First-principles data

triclinic RbCdYBr₅Cl (P1), +2% uniaxial strain along [001]
functional: r2SCAN
cell volume per atom: 37.5 Å³ per atom

Na3VS2Se2 (Cmm2)
functional: r2SCAN+D3(BJ)
cell volume per atom: 40.0 Å³ per atom

orthorhombic NbPt₂Cu (Pmmm)
functional: HSE06
cell volume per atom: 14.8 Å³ per atom

β-lead dioxide (P4₂/mnm), +1.5% biaxial strain in the (110) plane
functional: SG4
cell volume per atom: 14.6 Å³ per atom
observed: unstrained PbO2 (P42/mnm): volume 13.88 Å³/atom (diffraction)

tetragonal MgAg₂SnTe₄ (I4̄), +2.4% uniaxial strain along [100]
functional: PBEsol
cell volume per atom: 32.8 Å³ per atom

Cu2HgSnS4 (I-42m), +2% uniaxial strain along [110]
functional: PET-OMat-S (machine-learned potential)
cell volume per atom: 22.0 Å³ per atom

rhombohedral Mg₂Zn₂S₃Te (R3m)
functional: PBEsol+D3(BJ)
cell volume per atom: 22.3 Å³ per atom

Sc2HfAlC (P4/mmm)
functional: LDA
cell volume per atom: 17.0 Å³ per atom